r²SCAN+rVV10 gives AuInTe₂ (space group Ibam) a density of 7.49 g/cm³, an energy above competing phases of 9 meV/atom and a cohesive energy of 3.14 eV/atom.
r2SCAN gives CuMgZr₂ (space group P4mm) a shear modulus of 43 GPa and a Young's modulus of 109 GPa.
r2SCAN gives Ag₃MgSn (space group Cmcm) a root-mean-square Fermi velocity of 10.03 10⁵ m/s, a plasma frequency along a of 5.67 eV, a plasma frequency along b of 6.28 eV and a plasma frequency along c of 6.30 eV.
r²SCAN+rVV10, harmonic predicts that AuAlTe2 (space group I-42d) (element: Au) has a lowest optical phonon at Γ (negative if imaginary) by r2SCAN of 18 cm⁻¹, a highest phonon at Γ without the LO shift by r2SCAN of 316 cm⁻¹, a lowest phonon among the waves that double the cell (negative if imaginary) by r2SCAN of 14 cm⁻¹, a most imaginary phonon (negative, or 0 if there is none) by r2SCAN of 0 cm⁻¹, a top of the phonon spectrum by r2SCAN of 327 cm⁻¹ and a mean phonon frequency by r2SCAN of 140 cm⁻¹.
r²SCAN+rVV10 gives SSi₃Th₄ (space group I4/mmm) a bulk modulus of 99 GPa.
r2SCAN predicts that AsS₄Th₅ (space group Immm) has a root-mean-square Fermi velocity of 6.18 10⁵ m/s, a plasma frequency along a of 5.13 eV, a plasma frequency along b of 4.96 eV and a plasma frequency along c of 4.92 eV.
r2SCAN gives the (111) surface of B₂NdRu₂ (space group Fddd) a work function of 3.09 eV.
r2SCAN predicts that Li₂MnSe₄Sn (space group Pc) has a bulk modulus of 33 GPa.
r2SCAN gives AgAs₂In₃Te₂ (space group P-4m2) (remark: without scattering by electrons) a lattice thermal conductivity along a at 300 K by the Boltzmann equation in r2SCAN of 3.13 W/(m K), a lattice thermal conductivity along b at 300 K by the Boltzmann equation in r2SCAN of 3.13 W/(m K), a lattice thermal conductivity along c at 300 K by the Boltzmann equation in r2SCAN of 1.69 W/(m K), a mean lattice thermal conductivity with one isotope of each element at 300 K by the Boltzmann equation in r2SCAN of 2.66 W/(m K) and a lattice thermal conductivity in its best direction at 300 K by the Boltzmann equation in r2SCAN of 3.13 W/(m K).
r2SCAN gives N₃Sc₂Ti (space group Immm) a shear modulus of 186 GPa and a Young's modulus of 443 GPa.
r2SCAN gives Pt5B2 (space group C2/c) a volume of 13.4 Å³ per atom.
HSE06+D3 gives H₈Li₃N₄Na (space group I-4) a net magnetic moment of 0.00 μB per atom.
r²SCAN+rVV10 predicts that MgS₂Zn (space group Pmn2₁) has a bulk modulus of 70 GPa.
r2SCAN gives CaO₄Rh₂ (space group Pnma) a volume of 10.8 Å³ per atom. As measured, CaO4Rh2 (Pnma) has a volume of 10.48 Å³/atom (diffraction).
r2SCAN gives Mg₂MnPd₆ (space group P4₂/mnm) a density of 9.04 g/cm³, an energy above competing phases of 20 meV/atom, a cohesive energy of 3.99 eV/atom and a states at Fermi level of 0.34 per eV per atom.
rev-vdW-DF2 gives Ba₂Cu₂Na₃ (space group R-3m) a net magnetic moment of 0.00 μB per atom.
r²SCAN+rVV10 predicts that AlNaS₄Zn₂ (space group I-42m) has a bulk modulus of 65 GPa.
HSE06 gives CdIn₂S₄ (cadmium thioindate) (space group Fd-3m) a volume of 23.2 Å³ per atom. Experiment gives CdIn2S4 (Fd-3m) a volume of 22.48 Å³/atom (diffraction).
r2SCAN predicts that Al₄NaZn₂ (space group Cmmm) has a volume of 18.1 Å³ per atom.
r²SCAN+DMFT at 600 K with a fixed double counting, paramagnetic, from the conductivity under 0.5 eV predicts that Cu3Au-type GeMn₃ (double counting: fixed, bands: r2scan, kelvin: 600, wavelength: 5000) has a plasma energy of the conductivity under 0.5 eV by DMFT of 3.66 eV.
HSE06 gives CdMgTe₂ (space group P-4m2) a computed least direct gap of 2.29 eV, a density of 4.70 g/cm³ and an energy above competing phases of 3 meV/atom.
Ziman's formula (on r²SCAN's electron-phonon coupling, with PBEsol's spin-orbit correction) predicts that Cu3Au-type Ir₃Ti has a rise of the phonon-limited resistivity with temperature at 300 K in r2SCAN, with any correction for spin-orbit coupling of 0.365 % per K.
r2SCAN gives WAlSi (space group P3212) a formation energy of -0.25 eV per atom.
HSE06 predicts that LiMnO₄Ti (space group P4₃22) has a computed least direct gap of 3.12 eV.